DFT results

compound, space group, system, theory, remark, result, experiment
cubic PbVO3, -, -, GGA-PBEsol, doubtful, atomic volume 11.4 Å3/atom, "PbVO3 (P4mm): volume = 13.45 Å³/atom (90 K, diffraction)"
tetragonal intermetallic CrRuFe2, "P4/mmm, no. 123", +0.8% uniaxial strain along [110], GGA-PBEsol, doubtful, DOS near E_F (about ±0.2 eV) 1.149 states/eV per atom; mean magnitude of the group velocity on the Fermi surface 3.403 10⁵ m/s; electron spin polarization in an energy window around E_F -32.03 %; maximum local spin moment 1.314 μ_B; energy difference ΔE with respect to the unstrained lattice 0.854 meV/atom; uniaxial normal stress (compression negative) 3.121 GPa, -
urea (CH4N2O), P-421m, -, HSE06+D3, -, lattice constant c 4.664 angstrom; mass density 1.405 g cm⁻³; average nearest-neighbour interatomic distance 1.074 angstrom; shortest O–neighbor distance in the first coordination shell 1.264 angstrom; maximum distance from O to its first-shell neighbors 1.264 angstrom, "a = 5.57, c = 4.688 Å (60 K, diffraction)"
trigonal ordered Mg0.5Zn0.5O, "P3m1, no. 156", +3% uniaxial strain along [11-20], GGA-PBEsol, -, calculated energy band gap 1.62 eV, "Mg0.5Zn0.5O (alloy): band gap = 4.5 eV (film, metastable solid solution)"
monoclinic barium strontium bismuth oxide BaSrBi4O12, "C2/m, no. 12", -1.6% biaxial strain in the (001) plane, DSH, -, calculated energy band gap 3.79 eV, -
orthorhombic F, "Fmmm, no. 69", -, DFT-LDA, -, calculated energy band gap 1.05 eV, -
cubic intermetallic Ba4Co, "Pm-3m, no. 221", -, HSE06 hybrid DFT, without LO-TO splitting, maximum zone-center phonon frequency (no LO-TO splitting) 98 cm⁻¹, -
orthorhombic intermetallic Ti5Zn3, "Cmmm, no. 65", -, PET-OMAD-S (machine-learned potential), -, Hill shear modulus 34.12 GPa; E_Hill 93.13 GPa; VRH Poisson's ratio 0.365; longitudinal sound velocity v_l (polycrystalline) 5.186 km/s; transverse sound velocity v_t of the polycrystalline aggregate 2.393 km/s; elastic Debye temperature θ_D 324.2 K, -
rhombohedral intermetallic Hf2V3Co, "R-3m, no. 166", -, MACE-MPA-0 (machine-learned potential), -, elastic constant C44 49.57 GPa; VRH Poisson's ratio 0.355; longitudinal sound velocity v_l (polycrystalline) 4.667 km/s; transverse sound velocity v_t of the polycrystalline aggregate 2.211 km/s; elastic Debye temperature θ_D 296.3 K, -
V2PdAuS4, P312, "+1% uniaxial strain along [0001], other dimensions held", GGA-PBEsol, -, DOS near E_F (about ±0.4 eV) 0.445 states/eV per atom; energy difference ΔE with respect to the unstrained lattice 1.978 meV/atom; uniaxial normal stress (compression negative) 4.170 GPa, -
tetragonal intermetallic Co3Ir4, "I4/mmm, no. 139", -, MACE-MPA-0 (machine-learned potential), -, atomic volume 13.1 Å3/atom, -
hexagonal lanthanum yttrium scandium oxide La2YScO6, "P-6m2, no. 187", "-3% uniaxial strain along [0001], other dimensions held", B3PW91, -, calculated direct band gap 3.415 eV, -
triclinic C2H7N3O2, "P-1, no. 2", at 1 GPa, HSE06+BSE, -, electron–hole binding energy of the lowest direct excitonic state 3.106 eV, -
monoclinic intermetallic Ag5Ni3, "P2/m, no. 10", -, GGA-PBEsol, -, elastic Debye temperature θ_D 278.9 K, -
SiO2, Pnma, -, revTPSS, doubtful, hole conductivity effective mass (directional harmonic mean) 2.962 m_0, -
HfSe3, P21/m, -1% uniaxial strain along [100], r2SCAN+D3(BJ), -, atomic volume 23.2 Å3/atom, -
rhombohedral lanthanum indium aluminum oxide LaInAl2O6, "R32, no. 155", -, SevenNet-l3i5 (machine-learned potential), without LO-TO splitting, maximum zone-center phonon frequency (no LO-TO splitting) 726 cm⁻¹, -
trigonal LaTaN2O, "P3221, no. 154", -, HSE06 hybrid DFT, -, calculated energy band gap 2.24 eV, "LaTaN2O (monoclinic perovskite, C2/m): band gap = 1.95 eV (powder, UV-vis diffuse reflectance)"
rhombohedral In3GaTeSe3, "R3m, no. 160", -0.8% uniaxial strain along [11-20], rev-vdW-DF2, -, atomic volume 29.9 Å3/atom, -
hexagonal ScHf3C2Te2, "P-6m2, no. 187", -, HSE06 hybrid DFT, -, DOS near E_F (about ±0.4 eV) 0.250 states/eV per atom, -
monoclinic C10H10Cl4N2Pt, "C2/m, no. 12", at 6 GPa, DFT-LDA, -, calculated energy band gap 0.88 eV, -
Ti2MnIr2CoAl2, P-4m2, -, MACE-MPA-0 (machine-learned potential), -, lowest optical-branch frequency at the BZ center (negative for an imaginary mode) 110.9 cm⁻¹, -
bcc V, -, -, r2SCAN meta-GGA, -, unit-cell edge length a 2.983 angstrom; mass density 6.372 g cm⁻³; average nearest-neighbour interatomic distance 2.584 angstrom; shortest V–neighbor distance in the first coordination shell 2.584 angstrom; maximum distance from V to its first-shell neighbors 2.584 angstrom, "a = 3.024 Å (bcc), density = 6.11 g/cm³ (cubic, 298 K)"
rhombohedral hafnium gallium nitride Hf2GaN, "R-3m, no. 166", -, MACE-MPA-0 (machine-learned potential), -, Hill shear modulus 60.73 GPa; E_Hill 159.6 GPa; elastic constant C11 229.9 GPa; elastic constant C12 85.32 GPa; elastic constant C13 109.6 GPa; elastic constant C33 221.3 GPa, -
monoclinic Si2H2Cl4, "P21/c, no. 14", at 1 GPa, r2SCAN+D3(BJ), -, calculated direct band gap 4.969 eV, -
In2Ga3N2Sb3, R3m, -, r2SCAN meta-GGA, -, formation energy per atom 0.15 eV atom⁻¹, -
trigonal W2NbS2Se2Te2, "P3m1, no. 156", -, rev-vdW-DF2, -, DOS near E_F (about ±0.2 eV) 0.498 states/eV per atom, -
Mn7Al2, P-3m1, -, PBEsol+DMFT, -, maximum dynamically screened moment of a d shell in the paramagnetic state 2.070 μ_B; maximum equal-time d-shell moment 2.665 μ_B, -
tetragonal CuAgTlAlS4, "I-4, no. 82", -, HSEsol, -, calculated energy band gap 1.22 eV, -
tetragonal vanadium tantalum silicide VTaSi, "I4/mmm, no. 139", -, PBEsol+DMFT, -, calculated energy band gap 0.00 eV, -
tetragonal intermetallic Sr2AgBi, "P4/mmm, no. 123", P4/mmm order with 33% unlike pairs, WC, doubtful: it includes the strain energy of another functional's geometry, ΔE relative to the Fm-3m configuration 107.7 meV/atom, -
tetragonal intermetallic MgZrPd2, "P4/mmm, no. 123", -, HSE06 hybrid DFT, -, atomic volume 17.8 Å3/atom, -